Simulation summary

trigonal Al$_2$Cu in P$\bar{3}$m1, #164, +1.5% biaxial strain in the (11-20) plane; GGA-PBE (remark: without LO-TO splitting); highest-frequency Γ mode without LO–TO splitting 321 cm-1
monoclinic NbO$_{10}$Sb$_2$Ta in Pm, #6; GGA-PBEsol; calculated E$_g$^dir 1.680 eV
orthorhombic AgAl$_4$Cu$_2$Ni in Pmmm, #47; LDA (VWN); mean density of states in a window of roughly ±0.2 eV centred on E$_F$ 0.229 states/eV per atom
orthorhombic GeMoSi$_3$W in Amm2, #38, -1.5% uniaxial strain along [010]; r²SCAN (remark: doubtful); mean density of states in a window of roughly ±0.2 eV centred on E$_F$ 0.085 states/eV per atom
cubic cadmium fluoride; GGA-PBE; volume per atom 13.8 Å3/atom [experiment: volume = 13.03 Å³/atom (diffraction)]
monoclinic HfMoN$_4$Nb$_2$ in Cm, #8, +1.5% uniaxial strain along [001]; GGA-PBE; mean density of states in a window of roughly ±0.2 eV centred on E$_F$ 0.330 states/eV per atom; E$_{strained}$ − E$_{unstrained}$ 3.175 meV atom⁻¹; uniaxial stress σ (positive in tension) 6.435 GPa
monoclinic Co$_4$Si$_4$TiV$_3$ in Pm, #6; PET-OMat-S (machine-learned potential); volume per atom 12.3 Å3/atom
ordered GaTe$_{0.5}$Se$_{0.5}$, two-dimensional structure; LDA; hole effective mass (harmonic mean over directions) 0.178 m₀; mean in-plane stiffness (2D Young's modulus) 67.25 N/m
TiMoRh3Co3 in P4mm, -0.8% biaxial strain in the (001) plane; SCAN; mean density of states in a window of roughly ±0.2 eV centred on E$_F$ 0.605 states/eV per atom
tetragonal ordered ZnS$_{0.8}$Te$_{0.2}$ in I$\bar{4}$m2, #119, +1.5% biaxial strain in the (001) plane; Stillinger-Weber (force field); volume per atom 21.9 Å3/atom
Ge6SiC5 in Cm; vdW-DF-cx (remark: doubtful: it includes the strain energy of another functional's geometry); formation energy 0.72 eV per atom
Pb4SSe3 in P4/mmm, -3% uniaxial strain along [001]; PET-OMat-S (machine-learned potential) (remark: without LO-TO splitting); highest-frequency Γ mode without LO–TO splitting 200 cm-1
spinel CdAl2O4 in Fd-3m; GGA-PBE; density 5.025 g/cm^3; ⟨d$_{NN}$⟩ 1.986 Å; a-axis length 8.476 Å; average distance from the Cd site to its 4 nearest neighbors 2.135 Å
tetragonal BST50 in I4mm, #107; PET-OMAD-S (machine-learned potential); volume per atom 12.3 Å3/atom
monoclinic AsSSe$_2$Tl$_3$ in Cm, #8; GGA-PBEsol; a-axis length 7.267 Å; unit cell dimension b 9.627 Å; lattice constant c 6.091 Å; density 7.687 g/cm^3; ⟨d$_{NN}$⟩ 2.650 Å; cell angle beta (conventional cell) 117.1 deg
rhombohedral AlBBiP in R3m, #160, at 4 GPa; r2SCAN+D3(BJ); mean density of states in a window of roughly ±0.2 eV centred on E$_F$ 0.291 states/eV per atom; mean carrier speed at the Fermi energy 9.862 10⁵ m/s
cubic niobium nitride; r²SCAN (remark: doubtful: it includes the strain energy of another functional's geometry); formation energy -1.11 eV per atom [experiment: NbN (phase not stated): formation enthalpy = -235.9 kJ/mol (298 K)]
KCrSe2 in R-3m, +1% biaxial strain in the (0001) plane; GGA-PBE; a-axis length 3.898 Å; lattice constant c 22.09 Å; density 4.267 g/cm^3; ⟨d$_{NN}$⟩ 2.770 Å; shortest Se–X distance (X in the first shell) 2.601 Å; longest center-to-vertex distance in the Se coordination polyhedron 2.601 Å [experiment: unstrained KCrSe2 (R-3m): a = 3.801, c = 22.056 Å (single crystal, 100 K, single-crystal X-ray diffraction)]
Au3InSb in P2/m; PET-OMat-S (machine-learned potential); formation energy -0.08 eV per atom
trigonal Mo$_2$N$_4$TaW in P3m1, #156; vdW-DF-C09; calculated electronic band gap 0.00 eV
ZrPCl in P-4m2, at 0.5 GPa; GGA-PBEsol; calculated electronic band gap 0.41 eV
tetragonal AuCdSb in P4/nmm, #129; r2SCAN+rVV10; calculated electronic band gap 0.00 eV
β-tridymite SiO2 in P63/mmc, -3% biaxial strain in the (11-20) plane, other dimensions held; PBE+D3(BJ) (remark: doubtful); hole effective mass (harmonic mean over directions) 1.436 m₀
rhombohedral Mn$_4$O$_3$S$_3$ in R32, #155, -1.5% biaxial strain in the (0001) plane; GGA-PBE; net spin moment 0.00 μ_B/atom